Computed values

With HSE06, we obtain for Na2Li2TiS2O2 in C2/m (at 16 GPa) an energy at which optical absorption first reaches 10 per micrometre of 2.459 eV, a spectral reflectance at 589 nm of 23.30 %, a refractive index at 589 nm of 2.846, a k at 589 nm of 0.226, a refractive index at 193 nm of 2.024 and a k at 193 nm of 1.036.
Calculations on Fe14AlGe in Cmmm with GAM (remark: doubtful: it includes the strain energy of another functional's geometry) yield a ΔEf of -0.01 eV/atom.
With r²SCAN, we obtain for CaN₆ in #70 an atomic volume of 13.2 A^3/atom.
Calculations on demicheleite-(Br) (bismuth thiobromide) ((010) biaxial strain, ε∥ = +3.6%, ε⊥ = 0) with HSE06@PBE yield a computed electronic band gap of 2.74 eV. Experiment gives unstrained BiSBr (Pnma) a band gap of 1.95 eV (experimental value quoted from Springer Materials).
Calculations on GaAl3N2P2 in P3m1 (+0.75% biaxial strain in the (11-20) plane) with r²SCAN yield a lattice strain Δd/d0 of the (112̄0) planes of -0.484 %.
With LDA, we obtain for Fe₃Si₄ in #12 (non-spin-polarized) an average DOS within approximately ±0.4 eV of the Fermi level of 0.860 states/eV per atom.
Calculations on Pb₂MgZnS₄ in #6 (fixed Pb₂MgZnSe₄ cell) with HSE06 (remark: doubtful: a control may not isolate what it is meant to, or may not be quite as described) yield a computed smallest valence-to-conduction band gap at the same k-point of 2.830 eV and a harmonic average of the effective mass of holes over crystal directions of 1.299 m_e.
Calculations on CsAlTe₂ in #15 with r²SCAN yield a computed electronic band gap of 2.41 eV.
Calculations on TiZr₃Rh₄ in #47 with r²SCAN yield an average DOS within approximately ±0.2 eV of the Fermi level of 0.857 states/eV per atom.
Calculations on Mo₂GaC MAX phase (-2.4% [0001] uniaxial strain, lateral dimensions fixed) with rSCAN yield an average DOS within approximately ±0.2 eV of the Fermi level of 0.531 states/eV per atom.
Calculations on ScFeO3 in P4mm with HSE06 yield a magnetic moment per atom of 0.00 μ_B/atom.
With GGA-PBEsol, we obtain for TiZrNiSi₃ in #38 a ΔEf of -0.58 eV/atom.
Calculations on LaNiO₆Br in #149 (++− spin pattern) with HSE06 (remark: doubtful: the k-mesh, or the interpolation on it, may be too coarse) yield a relative energy E_rel (ferromagnetic start = 0) of -8.132 meV per Ni atom.
With r²SCAN, we obtain for In2Al3As3Sb2 in Imm2 an a of 4.264 Å, a cell length b of 4.266 Å, a cell length c of 30.24 Å, a crystal density of 4.703 g/cm3 and an average distance from each atom to its closest neighbor of 2.576 Å.
Calculations on Mg₂SnZnO₄ in #10 (P = 16 GPa) with HSE06 yield an electron effective mass m* of 0.37 m_e.
Calculations on ScInTeS₅ in #1 with GGA-PBEsol yield a computed electronic band gap of 1.53 eV.
Calculations on cubic monocalcium silicate perovskite (P = 6 GPa) with DD-r2SCANH yield a computed smallest valence-to-conduction band gap at the same k-point of 8.847 eV.
With r²SCAN, we obtain for CsCuF₄ in #123 a ΔEf of -2.15 eV/atom.
With r²SCAN, we obtain for VMoFe₂As₄ in #6 an average DOS within approximately ±0.2 eV of the Fermi level of 0.456 states/eV per atom, a degree of spin polarisation around EF of -15.74 % and a largest on-site spin moment of 2.575 μ_B.
Calculations on niobium(IV) telluride in #187 (-2% axial strain in the [11̄00] direction) with r2SCAN+D3(BJ) yield an average DOS within approximately ±0.4 eV of the Fermi level of 0.745 states/eV per atom, a strain energy of 2.893 meV atom⁻¹ and a uniaxial stress (tension positive) of -1.889 GPa.
Calculations on Na₈Mo₂N₄SO₃ in #1 (P = 5 GPa) with r²SCAN yield an electron effective mass m* of 1.30 m_e.
Calculations on silver disilicate in #13 (+3% [010] uniaxial strain, lateral dimensions fixed) with r²SCAN yield a computed smallest valence-to-conduction band gap at the same k-point of 0.798 eV.
Calculations on BaPdSe₂O₆ in #15 with LMBJ yield a harmonic average of the effective mass of holes over crystal directions of 3.204 m_e.
With HSE06, we obtain for Sr3Ru2O7 in I4/mmm (-1% biaxial strain in the (110) plane) a magnetic moment per atom of 0.33 μ_B/atom.